DFT results

At the HSE06 hybrid DFT level, monoclinic LaKSiS4 (P2_1) shows a theoretical maximum bandgap in the neighbourhood of the Fermi energy of 3.739 eV and a theoretical highest occupied to lowest unoccupied eigenvalue gap of 3.739 eV.
According to GAM, a neutral indium monovacancy (next to 1 Ga and 3 S) in rhombohedral GaInSSe (R3m) (32-atom simulation cell) (remark: doubtful: the moment doesn't fit the electron count, so bands are partly filled on this k-mesh) has a theoretical maximum bandgap in the neighbourhood of the Fermi energy of 0.769 eV and a theoretical highest occupied to lowest unoccupied eigenvalue gap of 0.000 eV.
At the r2SCAN meta-GGA level, the (100) surface of BaAg2BiAs (P4/nmm) (4.7 Å film) shows a surface energy per unit area of 0.61 J/m2.
According to HSE06 hybrid DFT, a zinc substitutional on silver in trigonal AlAgS2 (P3m1) (substituted fraction x = 1/9) has a theoretical maximum bandgap in the neighbourhood of the Fermi energy of 2.695 eV and a theoretical highest occupied to lowest unoccupied eigenvalue gap of 0.000 eV. In the lab, undoped AlAgS2 (chalcopyrite, I-42d) shows a band gap of 3.13 eV.
According to HISS, monoclinic VTi2O5 (C2/c) has a theoretical maximum bandgap in the neighbourhood of the Fermi energy of 0.877 eV, a theoretical highest occupied to lowest unoccupied eigenvalue gap of 0.877 eV and a maximum local spin moment of 2.223 Bohr magnetons.
At the GGA-PBEsol level, Fe3Ni2Cu (C2) shows an electronic density of states near the Fermi level (within about 0.4 eV) of 0.961 states/eV per atom, an electron spin polarization in an energy window around EF of -46.34 % and a maximum local spin moment of 2.577 Bohr magnetons.
At the HSE06 hybrid DFT level, a (11-20) slab of rhombohedral SnPb4Se4Te (R-3m) (film 8.7 angstroms in thickness) shows a theoretical direct gap Eg,dir of 1.502 eV. As measured, bulk SnPb4Se4Te (alloy, Fm-3m) has a band gap of 0.14 eV (300 K, handbook value).
At the r2SCAN+rVV10 level, a neutral platinum monovacancy (next to 1 Fe, 7 Ni and 4 Pt) in orthorhombic Ni5Pt6Fe (Cmmm) (36-atom simulation cell) shows an electronic density of states near the Fermi level (within about 0.4 eV) of 0.819 states/eV per atom, an electron spin polarization in an energy window around EF of -53.58 %, a cell spin magnetic moment of 30.14 Bohr magnetons and a maximum local spin moment of 3.465 Bohr magnetons.
At the r2SCAN meta-GGA level, a niobium substitutional on cobalt in B2 CoSi (6.25% Nb-doped) shows an electronic density of states near the Fermi level (within about 0.4 eV) of 0.282 states/eV per atom and an electron spin polarization in an energy window around EF of -5.67 %.
At the HSE12 level, a cadmium substitutional on bismuth in monoclinic Bi2Se3O10 (C2/c) (substituted fraction x = 1/4) shows a theoretical maximum bandgap in the neighbourhood of the Fermi energy of 3.433 eV, a theoretical highest occupied to lowest unoccupied eigenvalue gap of 1.893 eV, a cell spin magnetic moment of 1 Bohr magnetons and a maximum local spin moment of 0.264 Bohr magnetons.
According to PET-OMat-S (machine-learned potential), L12 Co3Ti has a V/N of 11.4 Å3/atom. When Co3Ti (Pm-3m) is measured, the volume is 11.80 Å³/atom (diffraction).
At the r2SCAN meta-GGA level, cubic MnW2Ti (F-43m) shows a lowest optical phonon frequency at Γ (imaginary shown as negative) of 189.0 cm^-1.